formula	space group	case	theory	result	observed
Mg2TeSe	R3m	-	G0W0@r2SCAN (with r2SCAN's spin-orbit coupling added)	theoretical least direct gap by G0W0 with spin-orbit coupling 3.28 eV; theoretical excess of the least direct gap over the band gap by G0W0 with spin-orbit coupling 0.00 eV	-
ZrSb	P213	(210) surface	r²SCAN	work function 4.3 eV	-
As3 Sr2 Zn2	C2/m	(010) slab, atoms: as cut	HSE06, as a correction to r2SCAN+rVV10	ionisation energy by HSE06 3.87 eV; electron affinity by HSE06 3.18 eV	-
Lu1 O4 W1	P2/c	(010) slab	r2SCAN+U	adsorption energy of CO on a metal or metalloid ion -0.38 eV	-
zincospiroffite (Zn2Te3O8)	-	-	HSE06+D3	energy of formation -1.2 eV/atom	formation enthalpy = -1722 kJ/mol (powder, 298.15 K, acid-solution calorimetry in 5 N HCl)
Ca3 O4 Sr1	Pm-3m	(100) slab	r²SCAN	surface energy 0.7 J/m2	-
Hg1 S2 Zr1	P-1	(100) slab, same orientation, cut at a different position	r2SCAN+rVV10	surface energy 0.3 J/m2	-
Heusler Ru2FeSn	-	(331) slab	r²SCAN	surface energy 2.2 J/m2	-
Ba1 Ca1 O2	I4_1/amd	-	r²SCAN	energy of formation -2.9 eV/atom	-
Cr1 Mg8 O32 P8 Sr3	P-1	(-111) slab	r²SCAN	surface energy 0.7 J/m2	-
Ge1 Ni1 O6 Te1	P-31c	-	r2SCAN+U+rVV10	density 6.25 g/cm³; energy above competing phases 20 meV/atom	-
AgMg2GaS4	I-42m	(112) surface	r2SCAN+rVV10	surface energy 0.9 J/m2	-